[LDA] 4H-carborundum, Au on the Si site (site 2 of 2), substituted fraction x = 1/16: calculated largest energy gap near the Fermi level = 0.796 eV, calculated energy gap between occupied and unoccupied states = 0.000 eV [measured: undoped SiC (4H polytype, P63mc): band gap = 3.26 eV]